DFT results

compound, symmetry, system, method, remark, result, lab value
Ir₃Rh, "C2/m, #12", +1.12% shear strain between [100] and [010], GGA-PBEsol, -, density of states within about 0.2 eV of the Fermi energy 0.973 states/eV per atom; E(ε) − E(0) 1.067 meV per atom; tangential stress 2.176 GPa, -
CoPdNi, "P3m1, #156", -3% biaxial strain in the (11-20) plane, GGA-PBEsol, -, density of states within about 0.2 eV of the Fermi energy 1.168 states/eV per atom; mean magnitude of the group velocity on the Fermi surface 3.053 10⁵ m/s; spin polarisation in the vicinity of the Fermi level -71.78 %; largest single-site spin moment (m_max) 1.781 Bohr magnetons; E(ε) − E(0) 27.14 meV per atom; mean in-plane stress (negative in compression) -11.96 GPa, -
GaBSb₂, "P6̄m2, #187", -, DFT-LDA, -, density of states within about 0.2 eV of the Fermi energy 0.428 states/eV per atom; mean magnitude of the group velocity on the Fermi surface 8.239 10⁵ m/s, -
ordered MoAs₀.₅P₀.₅, "P6̄m2, #187", on the lattice of Ta2AsP, GGA-PBE, -, density of states within about 0.2 eV of the Fermi energy 0.495 states/eV per atom; mean magnitude of the group velocity on the Fermi surface 5.155 10⁵ m/s, -
fluorite-type AuIn₂, -, -, GGA-PBEsol, -, density of states within about 0.2 eV of the Fermi energy 0.349 states/eV per atom; mean magnitude of the group velocity on the Fermi surface 11.32 10⁵ m/s; temperature of fusion (T_fus) 736.3 K, melting point = 817 K
MnFePd6, P4/mmm, on the lattice of MnFeNi6, MS2, -, density of states within about 0.2 eV of the Fermi energy 0.579 states/eV per atom; spin polarisation in the vicinity of the Fermi level -1.09 %; largest single-site spin moment (m_max) 3.512 Bohr magnetons, -
PtAu, "R3̄m, #166", -, GGA-PBE, -, density of states within about 0.2 eV of the Fermi energy 0.602 states/eV per atom; mean magnitude of the group velocity on the Fermi surface 6.205 10⁵ m/s, -
TiNiAl₂, "I4/mmm, #139", -, r²SCAN, -, density of states within about 0.2 eV of the Fermi energy 0.639 states/eV per atom; mean magnitude of the group velocity on the Fermi surface 3.190 10⁵ m/s; spin polarisation in the vicinity of the Fermi level 47.79 %; largest single-site spin moment (m_max) 1.183 Bohr magnetons, -
TiVO₄, "Cmmm, #65", "+1% uniaxial strain along [001], other dimensions held", PW91, -, density of states within about 0.2 eV of the Fermi energy 0.507 states/eV per atom; spin polarisation in the vicinity of the Fermi level 97.88 %; largest single-site spin moment (m_max) 0.918 Bohr magnetons, -
Ga₂BN₂Sb, "P3m1, #156", -, r²SCAN+rVV10, -, density of states within about 0.2 eV of the Fermi energy 0.132 states/eV per atom, -
NiCdSb3, I4mm, -, r²SCAN, doubtful, density of states within about 0.2 eV of the Fermi energy 0.575 states/eV per atom, -
CoAg, "P6̄m2, #187", -, PW91, -, density of states within about 0.2 eV of the Fermi energy 0.983 states/eV per atom; mean magnitude of the group velocity on the Fermi surface 3.471 10⁵ m/s; spin polarisation in the vicinity of the Fermi level -69.21 %; largest single-site spin moment (m_max) 1.813 Bohr magnetons, -
BiAlPAs, R3m, on the lattice of InAlPAs, r²SCAN, -, density of states within about 0.2 eV of the Fermi energy 0.259 states/eV per atom, -
ordered Si₀.₅Ge₀.₁₂₅Sn₀.₃₇₅, "Cmm2, #35", -0.8% biaxial strain in the (001) plane, revTPSS, -, density of states within about 0.2 eV of the Fermi energy 0.050 states/eV per atom; E(ε) − E(0) 1.069 meV per atom; mean in-plane stress (negative in compression) -0.870 GPa, -
Mg₂LaTaO₆, "P4/mmm, #123", -, r²SCAN, -, density of states within about 0.2 eV of the Fermi energy 0.165 states/eV per atom, -
selenium, "Pm3̄m, #221", -, DFT-LDA, -, density of states within about 0.2 eV of the Fermi energy 0.477 states/eV per atom; mean magnitude of the group velocity on the Fermi surface 16.48 10⁵ m/s, -
hcp Fe, P63/mmc, at 6 GPa, r²SCAN, -, density of states within about 0.2 eV of the Fermi energy 1.143 states/eV per atom; mean magnitude of the group velocity on the Fermi surface 3.798 10⁵ m/s, -
BaSnNb₂O₆, "P4/mmm, #123", -1% biaxial strain in the (001) plane, GGA-PBEsol, -, density of states within about 0.2 eV of the Fermi energy 0.305 states/eV per atom; mean in-plane stress (negative in compression) -4.263 GPa, -
silver nitrate, "R3̄c, #167", -, GGA-PBE, -, density of states within about 0.2 eV of the Fermi energy 1.110 states/eV per atom, -
TaVS₂Se₂, "P3m1, #156", at 1.5 GPa, PBE+D3(BJ), -, density of states within about 0.2 eV of the Fermi energy 0.607 states/eV per atom; spin polarisation in the vicinity of the Fermi level -10.41 %; largest single-site spin moment (m_max) 0.772 Bohr magnetons, -
Sn₃C₅, "P4̄3m, #215", -, r²SCAN, doubtful, density of states within about 0.2 eV of the Fermi energy 0.109 states/eV per atom, -
alpha-scandium, -, at 4.5 GPa, revPBE, -, density of states within about 0.2 eV of the Fermi energy 1.912 states/eV per atom; mean magnitude of the group velocity on the Fermi surface 2.429 10⁵ m/s, -
Ag₂Cd, "Immm, #71", +2.4% biaxial strain in the (001) plane, GGA-PBE, -, density of states within about 0.2 eV of the Fermi energy 0.294 states/eV per atom; mean in-plane stress (negative in compression) 2.624 GPa, -
HfZrCN, R3m, "+2% biaxial strain in the (0001) plane, other dimensions held", GGA-PBE, -, density of states within about 0.2 eV of the Fermi energy 0.253 states/eV per atom; mean magnitude of the group velocity on the Fermi surface 8.116 10⁵ m/s; E(ε) − E(0) 17.72 meV per atom; mean in-plane stress (negative in compression) 11.05 GPa, -